{"formula": "ZrScIr₃In₂", "sg": "Pm", "xc": "GGA-PBEsol", "mean atomic volume [Å³/atom]": 18}
{"formula": "chalcopyrite MgSiP₂", "sg": "I4̄2d", "case": "Mo replacing Mg, 10% Mo", "xc": "HISS", "calculated energy of the lowest unoccupied state relative to the highest occupied state [eV]": 1.329}
{"formula": "Sr₂CaCu₃O₆", "sg": "C2/m", "xc": "GGA-PBEsol", "polycrystalline P-wave velocity [km s⁻¹]": 6.284, "v_t (polycrystal) [km s⁻¹]": 3.567, "θ_D from the mean sound velocity [K]": 509.3}
{"formula": "Co₂Ge", "case": "thin (100)-oriented layer, about 7 Å thick", "xc": "PBEsol+DMFT", "largest paramagnetic-state d-shell local moment at long times [Bohr magnetons]": 0.945, "largest instantaneous d-shell moment m_inst [Bohr magnetons]": 1.581, "quasiparticle mass enhancement": 2.093}
{"formula": "Mg₂Ga", "sg": "R32", "case": "(101̄0)-oriented surface, 9.2 Å film", "xc": "HSE12", "work function Φ [eV]": 3.4}
{"formula": "SnPSe₃", "sg": "Pc", "case": "Ge replacing P (site 1 of 2), 1 in 8", "xc": "GGA-PBEsol", "a-axis lattice constant [Å]": 6.810, "unit cell dimension b [Å]": 7.654, "c [Å]": 11.53, "avg. dopant–NN distance (4 neighbors) [Å]": 2.345, "volumetric strain based on volume per atom [%]": -0.252}
{"formula": "GaSc₂N₃", "sg": "Imm2", "xc": "SOGGA11", "hole effective mass (harmonic mean over directions) [m_0]": 2.840}
{"formula": "Ca₂NF", "sg": "Fd3̄m", "case": "(001)-oriented surface, 12.3 Å film", "xc": "N12", "calculated band gap [eV]": 1.3}
{"formula": "Cu₂ZnAlTe₄", "sg": "I4̄2m", "case": "S replacing Te, 1 in 16", "xc": "MACE-MPA-0 (machine-learned potential)", "substitution energy E_sub [eV]": -0.5}
{"formula": "Mg₂Au₃Bi", "sg": "P4/mmm", "case": "Ge replacing Bi, 1 in 4", "xc": "GGA-PBEsol", "substitution energy E_sub [eV]": 0.3}
{"formula": "Sc₂AsSe", "case": "thin (112̄0)-oriented layer, about 10 Å thick ({110} on the underlying cubic axes)", "xc": "GGA-PBEsol", "DOS near E_F (about ±0.2 eV) [states/eV per atom]": 0.483}
{"formula": "Na2CdSTe", "sg": "P3m1", "case": "(11-20) surface, 6.8 Å film", "xc": "N12-SX", "CBM depth below vacuum [eV]": 2.6}
{"formula": "Ti₆Rh₇Al₁₆", "sg": "Fm3̄m", "xc": "LDA", "remark": "doubtful: it includes the strain energy of another functional's geometry", "formation energy from the elements [eV/atom]": -0.7}
{"formula": "cubic SrSnO₃", "expt.": "SrSnO3 (Pnma): volume 13.13 Å³/atom (diffraction)", "xc": "HSE06", "mean atomic volume [Å³/atom]": 13}
{"formula": "Ta₂Fe₃Ga", "sg": "P6₃/mmc", "xc": "HSE06", "DOS near E_F (about ±0.4 eV) [states/eV per atom]": 0.618, "spin polarization near E_F [%]": 34.03, "largest atomic spin magnetic moment [Bohr magnetons]": 2.721}
{"formula": "ReSeTe", "sg": "P1̄", "case": "free-standing 2D crystal, 1 layer", "xc": "HSEsol", "valence band maximum below the vacuum level [eV]": 5.4}